Simulation summary

DFT-r2SCAN predicts that Ba₈Pd₈Zn₈H (space group Cm) (no spin) has a density of 6.68 g/cm³, a cohesive energy of 3.04 eV/atom and a states at Fermi level of 0.441 per eV per atom.
r2SCAN+rVV10 predicts that Bi₃InS₆ (space group P2₁/m) has a bulk modulus of 42 GPa.
the study of a defect (r2SCAN, along one configuration coordinate) predicts that the point defect Ge_P in LaP₇ (space group P2₁/c) has a width of the defect's emission band at half its height, at 300 K of 0.23 eV and a defect's Huang-Rhys factor of 6.4.
r2SCAN+rVV10 predicts that the (101) surface of GdSbBr₆ (space group C2) has a surface energy of 0.21 J/m2.
DFT-r2SCAN predicts that K2Te (space group Fm-3m) has a volume of 45.6 Å³/atom. In experiments on it, the volume is 45.15 Å³/atom (diffraction).
DFT-r2SCAN predicts that V₄Ru₅Zn (space group R3̄m) has a volume of 13.3 Å³/atom.
r2SCAN+rVV10 gives Hg₈Cd₇RhTe₈Se₈ (space group P1) a bulk modulus of 48 GPa.
DFT-r2SCAN predicts that CeZr₁₁O₂₄ (space group P1) has a shear modulus of 83 GPa and a Young's modulus of 216 GPa.
r2SCAN+rVV10 gives the (100) surface of Li₂SiO₃ (space group Cmc2₁) an ionization energy of 6.17 eV.
DFT-r2SCAN gives CsHg₂Br₅ (space group P2₁/m) a density of 5.28 g/cm³, an energy above competing phases of -3 meV/atom and a cohesive energy of 2.00 eV/atom.
r2SCAN+rVV10 predicts that the (112̄0) surface of hexagonal close-packed Ti has a work function of 3.30 eV. In the lab, Ti (hcp, P63/mmc) shows a work function of 4.33 eV.
DFT-r2SCAN predicts that LiIrCu (space group C2/m) has a shear modulus of 62 GPa and a Young's modulus of 164 GPa.